DFT results

Y2ZnAl [P4/mmm]; HSE06 hybrid DFT; average volume per atom: 23 Å3/atom
InGa3P4 [P3m1]; DFT-LDA; average volume per atom: 21 Å3/atom
orthorhombic NbScO₄ [Cmc2₁, #36]; TM; E_form: -3.0 eV atom⁻¹
rock-salt InN [Fm-3m, #225], biaxial ε∥ = -2.4%, (110) plane; GFN1-xTB (tight binding) (remark: without LO-TO splitting); highest-frequency Γ mode without LO–TO splitting: 307 cm^-1; vs measured: InN (F-43m): highest zone-centre phonon = 457 cm⁻¹ (film, Raman scattering)
KNaCdSe2 [I-4m2]; r²SCAN+D3(BJ); average volume per atom: 27 Å3/atom
trigonal VMgCaI₆ [P312, #149]; rVV10 (remark: doubtful); electron band mass: 2.32 m0
tetragonal ordered Al₀.₅In₀.₅Te [P4/mmm, #123]; HSE06 hybrid DFT; average volume per atom: 27 Å3/atom
monoclinic Fe₉Ge [C2/m, #12]; DFT (PBEsol); average volume per atom: 11 Å3/atom
Ag2CuRu [I-4m2]; PET-OMat-S (machine-learned potential); bulk modulus B: 130 GPa
rhombohedral InAu₃AgLa [R3m, #160]; MACE-MPA-0 (machine-learned potential); Hill shear modulus: 15.03 GPa; polycrystalline Young's modulus (Hill): 42.33 GPa; maximum zone-centre phonon frequency ω_max of the modelled cell: 182.8 cm^-1; VRH Poisson's ratio: 0.408; longitudinal acoustic velocity (polycrystalline average): 2.816 km/s; transverse sound velocity vt of the polycrystalline aggregate: 1.111 km/s
cubic In₂Ti₆O [Fm-3m, #225]; PET-OMAD-S (machine-learned potential) (remark: without LO-TO splitting); highest-frequency Γ mode without LO–TO splitting: 469 cm^-1
ZnSc2In [Cmcm]; PET-OMAD-S (machine-learned potential); E_form: -0.4 eV atom⁻¹
tetragonal Cu₂SrBaS₂F₂ [P4mm, #99], shear strain of +1.2% between the [110] and [001] directions; r²SCAN+D4 (remark: without LO-TO splitting); highest-frequency Γ mode without LO–TO splitting: 314 cm^-1
tetragonal Cu₅YSb [P4/mmm, #123]; SevenNet-0 (machine-learned potential) (remark: without LO-TO splitting); highest-frequency Γ mode without LO–TO splitting: 195 cm^-1
rhombohedral Ga₄InAs₄Sb [R3m, #160]; GFN1-xTB (tight binding); average volume per atom: 25 Å3/atom
cubic CsCdCl3 [Pm-3m]; HSE06 hybrid DFT; computed bandgap energy: 3.1 eV; vs measured: CsCdCl3 (P63/mmc): optical gap = 4.75 eV (optical absorption)
ZrHfAlC [P-3m1]; BEEF-vdW; E_form: -0.7 eV atom⁻¹
tetragonal PbGe₂ [I4₁/amd, #141]; r2SCAN meta-GGA; volumetric mass density: 6.787 g/cm3; avg. NN distance rNN: 2.594 Å; cell length a: 4.298 Å; unit-cell edge length c: 18.67 Å; mean distance d_avg of the 4 nearest atoms from the Pb site: 2.719 Å
orthorhombic AuY [Cmcm, #63], at the lattice parameters of YPd; r²SCAN+SOC; electronic density of states near the Fermi level (within about 0.2 eV): 0.603 states/eV per atom; mean Fermi velocity ⟨vF⟩: 3.903 10⁵ m/s
Ca2IrB [R3m]; SevenNet-l3i5 (machine-learned potential); elastic stiffness constant C44: 4.61 GPa; VRH Poisson's ratio: 0.337
tetragonal PdNiCo₂Zr₈ [P422, #89]; HSE06 hybrid DFT; electronic density of states near the Fermi level (within about 0.4 eV): 0.853 states/eV per atom
Hf4RhIn [P4/mmm], +1.2% biaxial strain in the (001) plane; DFT-LDA; electronic density of states near the Fermi level (within about 0.2 eV): 0.691 states/eV per atom
rhombohedral AuCs₂I [R-3m, #166]; vdW-DF2; E_form: -1.3 eV atom⁻¹
TaNiGe [P-62m]; optPBE-vdW; electronic density of states near the Fermi level (within about 0.2 eV): 0.789 states/eV per atom